{"compound": "Hf2ZrS4Se2", "system": "neutral S vacancy (site 3 of 4) in a sheet, 27-atom cell", "method": "HSE12", "remark": "doubtful", "VBM depth below vacuum [eV]": 5.03}
{"compound": "CdZnS2", "space_group": "P-4m2, #115", "system": "(100) slab, 9.8 Å film", "method": "hybrid DFT (HSE06)", "electron affinity χ [eV]": 3.73}
{"compound": "Ga3B5N4As4", "space_group": "Cm, #8", "system": "neutral As antisite on the B site (AsB) (site 1 of 5), 32-atom cell, from the pure elements", "method": "DFT (PBEsol)", "remark": "doubtful", "formation enthalpy [eV]": 3.89}
{"compound": "α-copper(II) orthovanadate", "system": "substitutional P on the vanadium site (P_V), 1 in 4", "measured": "undoped Cu3V2O8 (P-1): band gap 2.18 eV (powder, diffuse reflectance)", "method": "hybrid DFT (HSE06)", "calculated max. energy gap near EF [eV]": 2.972, "calculated electronic gap between occupied and empty levels [eV]": 2.972, "total magnetic moment per cell [μ_B]": 5.999, "maximum spin magnetic moment on a single atom [μ_B]": 0.764}
{"compound": "TiCuB", "space_group": "Cmcm", "system": "(001) surface, 6.0 Å film", "method": "DFT-LDA", "work function φ [eV]": 4.37}
{"compound": "MgHf12Al3", "space_group": "P4/mmm, #123", "system": "neutral Al antisite on the Hf site (AlHf) (site 2 of 5), 32-atom cell", "method": "TM", "density of states within about 0.4 eV of the Fermi energy [states/eV per atom]": 0.825}
{"compound": "LiFeHfTiO6", "space_group": "R3, #146", "method": "hybrid DFT (HSE06)", "Debye temperature derived from elastic moduli [K]": 500.1}
{"compound": "RbKHgTe", "space_group": "F-43m, #216", "system": "substitutional Ba on the K site (BaK), 1 in 8", "method": "DD-r²SCANH", "calculated max. energy gap near EF [eV]": 2.330, "maximum spin magnetic moment on a single atom [μ_B]": 0.014}
{"compound": "CaLaAgSi3", "space_group": "Fmmm, #69", "system": "substitutional Ge on the Si site (GeSi) (site 1 of 2), 1 in 12", "method": "DFT (r2SCAN)", "ΔE_sub [eV]": -0.02}
{"compound": "BaY3Ru", "space_group": "P6_3/mmc, #194", "method": "PET-OMAD-S (machine-learned potential)", "mean atomic volume [Å3/atom]": 31.7}
{"compound": "ScZrRu2", "space_group": "Fm-3m", "system": "neutral Zr-on-Ru antisite, 32-atom cell", "method": "DFT (r2SCAN)", "average outward displacement of the defect's nearest neighbors [Å]": 0.119, "max. displacement of host atoms [Å]": 0.120}
{"compound": "MgInSnBi", "system": "(110)-oriented film, about 7 Å thick (on the ordered crystal's own axes)", "method": "optB86b-vdW", "work function φ [eV]": 4.18}